DFT results

With rigid-ion Morse (force field), we obtain for Ni₄SrBa₃O₈ (Imm2) (-0.5% uniaxial strain parallel to [001]) (remark: doubtful: it relaxed to a cell whose proportions differ from the given one's by over 8%) a V/N of 16.7 Å3/atom. With hybrid DFT (HSE06), we obtain for GaFe₂Mn (P4/mmm) (remark: doubtful) a V/N of 13.9 Å3/atom. With CHGNet 0.3.0 (machine-learned potential), we obtain for FeRuSrO₆ (P3̄1c) (biaxial ε_∥ = -1.5%, (0001) plane) a V/N of 13.6 Å3/atom. Calculations on Al₂CoSi₂ (C2/m) with DFT (LDA) (remark: doubtful: it includes the strain energy of another functional's geometry) yield a ΔE_f of -0.36 eV/atom. Calculations on Mn₂VSi (P4/mmm) with DFT-PBEsol yield a D(E) averaged from about 0.2 eV below to about 0.2 eV above E_F of 0.830 states/eV per atom, a mean Fermi velocity ⟨v_F⟩ of 2.390 10⁵ m/s, a spin polarisation near the Fermi level of -48.62 %, a largest local spin magnetic moment μ_spin of 0.523 μ_B, a MAE per atom (> 0 for easy axis) of 0.012 meV atom⁻¹ and a magnetocrystalline anisotropy energy per unit volume (positive values favor an easy axis) of 0.171 MJ/m³. Calculations on AlBa₂O₄ (I4/mmm) with r²SCAN+D4 yield a D(E) averaged from about 0.2 eV below to about 0.2 eV above E_F of 1.034 states/eV per atom. With SevenNet-l3i5 (machine-learned potential), we obtain for Sc9Al3SO2 (P-3m1) a ΔE_f of -1.32 eV/atom. Calculations on CoAg₂Sr₂O₂Se₂ (I4/mmm) with MACE-MPA-0 (machine-learned potential) yield a Voigt–Reuss–Hill shear modulus of 27.32 GPa, an E_Hill of 69.55 GPa, an elastic stiffness constant C11 of 95.38 GPa, an elastic stiffness constant C12 of 54.93 GPa, an elastic stiffness constant C13 of 30.70 GPa and an elastic stiffness constant C33 of 59.87 GPa. Calculations on Bi2Sb4O8BrCl (I4/mmm) with DFT-PBEsol yield a Debye temperature from elastic wave velocities of 303.4 K. Experiment gives CO2 (Pa-3) at ambient pressure a volume of 14.82 Å³/atom (150 K, diffraction). With PBEsol+D3, we obtain for CO₂ (P4₂/mnm) (under 2 GPa) a V/N of 12.1 Å3/atom. Calculations on Li₂SiSeO₆ (R3) with DFT-PBEsol yield a conduction-band effective mass of 0.86 m₀. With r²SCAN+D4, we obtain for POI₃ (Pmn2₁) (remark: doubtful) a conduction-band effective mass of 2.84 m₀. With hybrid DFT (HSE06), we obtain for NbZrVS6 (P3m1) a total magnetic moment per atom of 0.12 Bohr magnetons per atom. With DFT (r2SCAN), we obtain for Ni₃Pd₃FeMn (C2/m) a D(E) averaged from about 0.2 eV below to about 0.2 eV above E_F of 0.564 states/eV per atom, a spin polarisation near the Fermi level of -52.89 %, a Voigt–Reuss–Hill shear modulus of 87.39 GPa, an E_Hill of 226.3 GPa, a largest local spin magnetic moment μ_spin of 3.971 μ_B and a Hill-averaged Poisson ratio of 0.295. With PET-MAD-S 1.6+D3(BJ) (machine-learned potential), we obtain for C₇H₆N₄Se₃ (P1̄) a lowest q = 0 optical phonon frequency ν_opt (minus sign if imaginary) of 29.61 cm⁻¹. With PET-OMat-S (machine-learned potential), we obtain for PtRh₅ (P6̄2m) (remark: without LO-TO splitting) a highest phonon wavenumber at q = 0 (without LO–TO splitting) of 231 cm⁻¹. Calculations on Cu₂SO₃ (P2₁/c) (biaxial ε_∥ = +0.8%, (010) plane) with DFT-PBEsol yield a V/N of 11.3 Å3/atom. With hybrid DFT (HSE06), we obtain for Hf₂Zr₂S₇Se (Cm) a computed lowest direct band-gap energy E_dir of 1.147 eV. With DFT (r2SCAN), we obtain for MoNiMn₂O₆ (R3) (remark: doubtful) a calculated density of 5.797 g/cm3, a nearest-neighbor distance averaged over all atoms of 1.962 angstrom, a lattice constant a of 5.046 angstrom, a c-axis lattice parameter of 14.05 angstrom and an average distance from the Ni site to its 6 nearest neighbors of 2.081 angstrom. With optB88-vdW, we obtain for Ba2CoPtN (P4/mmm) (at 4 GPa) a D(E) averaged from about 0.4 eV below to about 0.4 eV above E_F of 0.449 states/eV per atom and a largest local spin magnetic moment μ_spin of 0.861 μ_B. With SevenNet-l3i5 (machine-learned potential), we obtain for MnGa4 (Im-3m) (+1.5% shear strain between [110] and [001]) (remark: not the ground state) an energy relative to the unstrained structure of 0.547 meV atom⁻¹ and a τ_shear of 0.668 GPa. With PET-MAD-S 1.6 (machine-learned potential), we obtain for AuNi₃Se (Pm3̄m) (remark: without LO-TO splitting) a highest phonon wavenumber at q = 0 (without LO–TO splitting) of 422 cm⁻¹. Calculations on Mg₂SiGeO₆ (P1) (+1.5% uniaxial strain parallel to [001]) with DFT (r2SCAN) (remark: doubtful) yield a m_h* (harmonic average over directions) of 1.696 m₀. With HSE12, we obtain for CuCaO₂ (Cmmm) (under 4 GPa) (remark: doubtful) a computed lowest direct band-gap energy E_dir of 0.549 eV.